Computed values

[HSE06 hybrid DFT] RbLiO in Pnma: calculated band gap = 3.85 eV
[HSE06 hybrid DFT] wolframite InTaO₄ in P2/c: calculated band gap = 5.32 eV
[HSE06 hybrid DFT] Cs₆LaSc(AsO₄)₄ in P-3m1: calculated band gap = 5.66 eV
[HSE06 hybrid DFT] ThAlCN in P6₃mc: calculated band gap = 2.26 eV
[HSE06 hybrid DFT] BiTeCl in P6₃mc: calculated band gap = 1.81 eV; vs experimental value: band gap = 0.7 eV (polar hexagonal layered, optical spectroscopy)
[r2SCAN+rVV10] RbNbO3 in P4mm: calculated band gap = 1.96 eV
[r2SCAN meta-GGA] ZrAlSn in P4/nmm: calculated band gap = 0.00 eV
[DFT (PBE)] LuGa in Cmcm: calculated band gap = 0.00 eV